Calculated properties

Calculations on orthorhombic Zn₃Ag₃Au₃Zr₂Hf [Imm2] with DFT (PBEsol) yield a formation energy from the elements of -0.32 eV per atom.
Calculations on triclinic ordered SnS₁.₅Se₀.₅ [P1̄] with rVV10 yield a formation energy from the elements of -0.44 eV per atom.
In the lab, Ag3Sb (Pmmn) shows a formation enthalpy of -0.5199 kJ/mol (powder). With WC, we obtain for Ag3Sb [Pmmn] (remark: doubtful: it includes the strain energy of another functional's geometry) a formation energy from the elements of 0.03 eV per atom.
With HSE06 hybrid DFT, we obtain for orthorhombic InSn₂ intermetallic [Pnnm] (remark: doubtful: it includes the strain energy of another functional's geometry) a formation energy from the elements of 0.22 eV per atom.
With vdW-DF3-opt2, we obtain for orthorhombic ordered Ge₀.₇Sn₀.₃ [Imm2] (remark: doubtful: it includes the strain energy of another functional's geometry) a formation energy from the elements of 0.04 eV per atom.
Calculations on tetragonal PtNi₂Si (platinum nickel silicide) [I4/mcm] with SCAN (remark: doubtful: it includes the strain energy of another functional's geometry) yield a formation energy from the elements of -0.58 eV per atom.
Calculations on rhombohedral ordered HgSe₀.₈Te₀.₂ [R3m] with r²SCAN-L yield a formation energy from the elements of -0.16 eV per atom.
Calculations on trigonal K₂SnH₆ (potassium tin hydride) [P3̄m1] with DFT (PBEsol) yield a formation energy from the elements of -0.03 eV per atom.
Calculations on orthorhombic ordered Cd₀.₂Hg₀.₈S [Imm2] with BLYP (remark: doubtful: it includes the strain energy of another functional's geometry) yield a formation energy from the elements of -0.30 eV per atom.
With r²SCAN+D3(BJ), we obtain for orthorhombic GaAlTe₃ (gallium aluminum telluride) [Cmc2₁] a formation energy from the elements of -0.42 eV per atom.
With r2SCAN meta-GGA, we obtain for cubic ordered Hf₀.₅Zr₀.₅Cr₂ [F4̄3m] a formation energy from the elements of 0.13 eV per atom.
With DFT (PBEsol), we obtain for LaAlSi2 [P-3m1] a formation energy from the elements of -0.55 eV per atom.
Calculations on monoclinic WSnS₂Se₂ [Cm] with HSE06 hybrid DFT (remark: doubtful: it includes the strain energy of another functional's geometry) yield a formation energy from the elements of -0.23 eV per atom.
Calculations on Ti2CrH2 [I4/mmm] with DFT (PBEsol) yield a formation energy from the elements of -0.29 eV per atom.
Calculations on scheelite lutetium orthoniobate [I4₁/a] with DFT-LDA (remark: doubtful: it includes the strain energy of another functional's geometry) yield a formation energy from the elements of -3.54 eV per atom.
With MACE-MPA-0 (machine-learned potential), we obtain for orthorhombic Ba₄Hf₃TiO₁₂ (barium hafnium titanium oxide) [Amm2] a formation energy from the elements of -3.45 eV per atom.
Calculations on half-Heusler IrTaGe with DFT (PBEsol) yield a formation energy from the elements of -0.59 eV per atom.
With DFT-LDA, we obtain for tetragonal ordered InP₀.₈Sb₀.₂ [I4̄m2] (remark: doubtful: it includes the strain energy of another functional's geometry) a formation energy from the elements of -0.15 eV per atom.
With vdW-DF-cx, we obtain for tetragonal RbKSn₂Sb₂ (rubidium potassium tin antimonide) [P4mm] a formation energy from the elements of -0.31 eV per atom.
With AM05, we obtain for rhombohedral AlIn₄As₄Sb [R3m] (remark: doubtful: it includes the strain energy of another functional's geometry) a formation energy from the elements of -0.19 eV per atom.
With WC, we obtain for TiMoGe4 [C2/m] (remark: doubtful: it includes the strain energy of another functional's geometry) a formation energy from the elements of -0.32 eV per atom.
Calculations on orthorhombic HfAgNiCu intermetallic [Pmmm] with MS-PBEl yield a formation energy from the elements of -0.04 eV per atom.
With GAM, we obtain for cubic BaTaO₃ (barium tantalum oxide) [Pm3̄m] a formation energy from the elements of -2.40 eV per atom.
Calculations on orthorhombic Al₂InNiZn₂Ti₃ [Amm2] with HSE06 hybrid DFT yield a formation energy from the elements of -0.34 eV per atom.
Calculations on Zr4TiNb3Ge4 [I-42m] with PET-MAD-S 1.6 (machine-learned potential) yield a formation energy from the elements of -0.77 eV per atom.
With TM, we obtain for tetragonal TaTi₂InB (tantalum titanium indium boride) [P4/mmm] a formation energy from the elements of -0.32 eV per atom.
With RPA@r²SCAN, we obtain for tetragonal Au₂NiGa intermetallic [P4/mmm] (remark: doubtful: it includes the strain energy of another functional's geometry) a formation energy from the elements of -0.09 eV per atom.
With SevenNet-l3i5 (machine-learned potential), we obtain for cubic BiNaRbKF₆ [F4̄3m] a formation energy from the elements of -2.71 eV per atom.
Calculations on tetragonal CuLuNO [P4/mmm] with DFT-LDA (remark: doubtful: it includes the strain energy of another functional's geometry) yield a formation energy from the elements of -1.52 eV per atom.
With r2SCAN meta-GGA, we obtain for tetragonal ordered Cd₀.₆Hg₀.₄Te [I4̄m2] a formation energy from the elements of -0.42 eV per atom.
Calculations on tetragonal Y₂LuAlO (yttrium lutetium aluminum oxide) [P4/mmm] with MACE-MPA-0 (machine-learned potential) yield a formation energy from the elements of -1.42 eV per atom.
With PET-OMat-S (machine-learned potential), we obtain for DyY2Si6 [R-3m] a formation energy from the elements of -0.54 eV per atom.